Simulation summary

Task: estimate the r2SCAN meta-GGA result for Zn2InAl3O8 (R-3m) (at 12 GPa).
Answer: mean atomic volume 10 Å³ per atom

Q: What does DFT (PBEsol) give for monoclinic Li3SbNi2O6 (C2/c, #15) (remark: doubtful: the gap is so narrow that the bands may be inverted)?
A: The hole effective mass (harmonic mean over directions) is 8.685 mₑ.

Task: estimate the DFT-LDA result for TaVSi4 (P6222).
Answer: density ρ 7.210 g/cm³, average nearest-neighbor distance 2.509 Å, unit cell dimension a 4.628 Å and c lattice constant 12.82 Å

Task: estimate the DFT (PBE) result for orthorhombic MnFePtNi (Pmmm, #47).
Answer: maximum first-shell Mn–neighbour separation r_max 2.677 Å

Task: estimate the r2SCAN meta-GGA result for orthorhombic TiNbMo2 (Imm2, #44) (+1.6% [100] uniaxial strain, lateral dimensions fixed).
Answer: average nearest-neighbor distance 2.723 Å, distance from titanium to the closest atom in its first coordination shell 2.755 Å and maximum first-shell Ti–neighbour separation r_max 3.239 Å

Q: What does MACE-MPA-0 (machine-learned potential) give for cubic KCaPbNbO6 (F-43m, #216) (remark: without LO-TO splitting)?
A: The highest phonon wavenumber at q = 0 (without LO–TO splitting) is 788 1/cm.

Task: estimate the GW (G₀W₀@PBE) result for hexagonal carbon dioxide (P6_222, #180) (9 GPa).
Answer: calculated band-gap energy 9.5 eV

Task: estimate the DFT (PBE) result for Sc2InAlN4 (Cm) (at 2.5 GPa).
Answer: CBM effective mass 0.53 mₑ

Q: What does HSEsol give for a sheet of InScTe3?
A: The calculated band-gap energy is 0.6 eV.

Task: estimate the r2SCAN meta-GGA result for A15 Nb3Al (Pm-3n).
Answer: density ρ 7.305 g/cm³, average nearest-neighbor distance 2.666 Å, unit cell dimension a 5.180 Å and mean Al-site bond distance (CN = 12) 2.896 Å
In the lab, it shows a density of 7.3 g/cm³ (A15) and a = 5.186 Å (A15, ceramic, sintered).

Task: estimate the PW91 result for cubic lead fluoride (Fm-3m, #225).
Answer: mean atomic volume 18 Å³ per atom
In the lab, PbF2 (Fm-3m) shows a volume of 17.38 Å³/atom (diffraction).

Task: estimate the DFT (PBE) result for rhombohedral RbLiTa2O6 (R32, #155).
Answer: calculated smallest valence-to-conduction band gap at the same k-point 2.399 eV

Task: estimate the HSE06@PBE result for SiO2 (C2).
Answer: calculated band-gap energy 7.5 eV
Experiment gives SiO2 (amorphous, fused silica) a band gap of 9.0 eV (298 K).

Task: estimate the DFT (PBE) result for CoPd3Si8 (Cmmm) (on the lattice of CoNi3Si8).
Answer: average nearest-neighbor distance 2.280 Å and mean Pd-site bond distance (CN = 8) 2.373 Å

Task: estimate the SCAN result for tetragonal CuCo3 (P4/mmm, #123) (remark: doubtful: it includes the strain energy of another functional's geometry).
Answer: E_form 0.0 eV/atom

Q: What does PBE+D3(BJ) give for CuGaBr4 (C2/m) (+1% uniaxial strain along [010], other dimensions held)?
A: The strain energy per atom is 0.292 meV per atom.